First-principles data

CaNbB4 in #191 by HSE06 hybrid DFT -> formation energy from the elements -0.56 eV/atom
Zr6PdSe2 in #189 by N12 -> formation energy from the elements -0.73 eV/atom
Mn3Si in #194, 120° spin structure by GGA-PBEsol -> density of states within about 0.2 eV of the Fermi energy 1.085 states/eV per atom, max. atomic spin moment ms 1.466 μB, ΔE vs. the calculation with initially parallel spins -12.18 meV per Mn atom; vs experiment: Mn3Si (Fm-3m): ordered moment 1.72 μB (for Mn, the larger of two Mn sites' moments, at a low temperature, by neutron diffraction, on a single crystal)
B2 VRu in #221, +2.4% uniaxial strain parallel to [111] by r2SCAN meta-GGA -> length of lattice vector a 2.995 Å, density ρ 9.399 g/cm³, nearest-neighbor distance averaged over all atoms 2.576 Å, minimum distance from Ru to its nearest neighbors 2.576 Å, longest Ru bond length in the first coordination shell 2.648 Å, avg. transverse strain εT -0.760 %; vs experiment: unstrained VRu (Pm-3m): a = 2.99 Å (diffraction)